Calculated properties

2H-AuAlO₂ [P6₃/mmc] / GGA-PBE (remark: without LO-TO splitting) / highest optical phonon frequency at Γ 751 1/cm
SnBr₂ (tin(II) bromide), atomically thin sheet / LDA (remark: without LO-TO splitting) / highest optical phonon frequency at Γ 178 1/cm
Al3O4 [Imma] / MACE-MPA-0 (machine-learned potential) (remark: doubtful: it relaxed to a cell whose proportions differ from the given one's by over 8%; without LO-TO splitting) / highest optical phonon frequency at Γ 580 1/cm
rock-salt AgCl [Fm-3m] / r²SCAN+D4 (remark: without LO-TO splitting) / highest optical phonon frequency at Γ 122 1/cm [measured: highest zone-centre phonon = 119 cm⁻¹ (25 K, far-infrared reflection)]
Mg₃ZnSe₄ [Cmmm] / GGA-PBEsol (remark: without LO-TO splitting) / highest optical phonon frequency at Γ 318 1/cm
GeSSe, atomically thin sheet / GGA-PBEsol (remark: without LO-TO splitting) / highest optical phonon frequency at Γ 364 1/cm
Cs₂TeCl₆ (cesium tellurium chloride) [Fm3̄m], lattice fixed to that of Rb₂TeCl₆ / GGA-PBEsol (remark: without LO-TO splitting) / highest optical phonon frequency at Γ 286 1/cm [measured: unstrained Cs2TeCl6 (Fm-3m): highest zone-centre phonon = 289 cm⁻¹ (single crystal, Raman)]
LiRh [P-6m2], -2% biaxial strain in the (0001) plane / SevenNet-l3i5 (machine-learned potential) (remark: without LO-TO splitting) / highest optical phonon frequency at Γ 363 1/cm
Si, sheet / GFN1-xTB (tight binding) (remark: without LO-TO splitting) / highest optical phonon frequency at Γ 583 1/cm
PbSiCSn [P3m1] / PET-MAD-S 1.6 (machine-learned potential) (remark: without LO-TO splitting) / highest optical phonon frequency at Γ 799 1/cm
ScN (scandium nitride) [P6₃mc], lattice fixed to that of InN / GGA-PBEsol (remark: without LO-TO splitting) / highest optical phonon frequency at Γ 523 1/cm [measured: ScN (Fm-3m): highest zone-centre phonon = 340.7 cm⁻¹ (film, spectroscopic ellipsometry)]
rutile lead dioxide / MACE-MPA-0 (machine-learned potential) (remark: without LO-TO splitting) / highest optical phonon frequency at Γ 600 1/cm [measured: highest zone-centre phonon = 653 cm⁻¹ (Raman)]
Ga₂SbBr [Cm] / PET-OMAD-S+D3(BJ) (machine-learned potential) (remark: without LO-TO splitting) / highest optical phonon frequency at Γ 253 1/cm
BaSbPO₂ [P4/mmm] / MACE-MPA-0 (machine-learned potential) (remark: without LO-TO splitting) / highest optical phonon frequency at Γ 263 1/cm
AgAl3 [P4/mmm], -3% biaxial strain in the (001) plane, other dimensions held / EAM (force field) (remark: without LO-TO splitting) / highest optical phonon frequency at Γ 313 1/cm
cubic double perovskite strontium zinc tungstate / PET-OMat-S (machine-learned potential) (remark: without LO-TO splitting) / highest optical phonon frequency at Γ 830 1/cm [measured: Sr2ZnWO6 (P21/c): highest zone-centre phonon = 855 cm⁻¹ (powder, Raman)]